DFT results

1. quartz (silicon dioxide) in P3221, trigonal, (0001) slab, 7.3 Å film: PBEsol IP 8.51 eV; vs expt.: SiO2 (amorphous): ionisation energy = 9.4 eV
2. wurtzite aluminium phosphide(11-20) surface, 7.7 Å film: HSE06@PBE IP 6.34 eV
3. Hg2Cd2SeTe3(11-20) surface in R3m, rhombohedral, 6.9 Å film: PBE+D3(BJ) IP 5.13 eV
4. Al2AsSb in P3m1, (11-20) surface, 6.3 Å film: PBEsol IP 5.11 eV
5. Na2PdC2 in P-3m1, (11-20) surface, 6.7 Å film: HSE06@PBE IP 4.84 eV
6. Sn2SSe in Amm2, orthorhombic, isolated sheet, 3 layers: rev-vdW-DF2 (remark: doubtful) IP 4.53 eV
7. zinc(II) oxide(10-10) surface, 11.2 Å film: HSE06@PBE IP 7.34 eV; vs expt.: ionisation energy = 7.82 eV ((10-10) face)
8. InAlAsBi(11-20) surface in R3m, rhombohedral, 20.1 Å film: RPBE IP 4.25 eV
9. Na2Ag2OTe(100) surface in Cmm2, orthorhombic, 12.2 Å film: PBE IP 4.32 eV
10. ZnS, (10-10) film, about 13 Å thick, with Te for the outermost S: PBE+D3(BJ) IP 4.45 eV
11. antimony(III) selenide in Pnma, orthorhombic, isolated sheet, 1 layer: BLYP+D3 IP 5.18 eV; vs expt.: Sb2Se3 (orthorhombic, Pbnm setting, Pnma): ionisation energy = 5.13 eV ((100) face, XPS valence band edge and secondary electron cut-off)
12. Cu2LiF5(001) surface in Cmcm, orthorhombic, 9.7 Å film: r2SCAN IP 7.80 eV
13. vacancy-ordered double perovskite cesium hexachlorostannate(IV), (111) slab, 17.9 Å film: HSE06@PBE IP 7.79 eV
14. In2GaAlP4 in P3m1, (11-20) surface, 8.1 Å film: PBEsol IP 5.50 eV
15. SnTiO4(100) surface in I-4m2, tetragonal, 5.8 Å film: HSE03 IP 7.30 eV
16. SnGeSeTe(11-20) surface in R3m, rhombohedral, 6.3 Å film: HSE03 IP 4.65 eV
17. α-tungstic oxide(100) surface in P4/ncc, tetragonal, 5.3 Å film: PBEsol IP 8.41 eV
18. Al3NPAs(11-20) surface in P3m1, trigonal, 5.5 Å film: WC IP 5.24 eV
19. rock salt barium selenide(110) surface, 9.3 Å film: PBEsol IP 3.97 eV; vs expt.: BaSe (cubic, Fm-3m): ionisation energy = 4.7 eV (298 K, photoelectric threshold)
20. GaIn3Te4(100) surface in I-42m, tetragonal, 8.2 Å film: PBE IP 4.67 eV
21. AlScCTe(11-20) surface in R3m, rhombohedral, 11.4 Å film: PBE IP 4.38 eV
22. GaInSSe in R3m, rhombohedral, isolated sheet, 3 layers: optB86b-vdW IP 5.82 eV
23. Si2GeSn(11-20) surface in P3m1, trigonal, 6.2 Å film, hydrogen-capped: r2SCAN IP 5.22 eV
24. In4TeSe2S in Cm, monoclinic, isolated sheet, 1 layer: PBE (remark: doubtful) IP 5.38 eV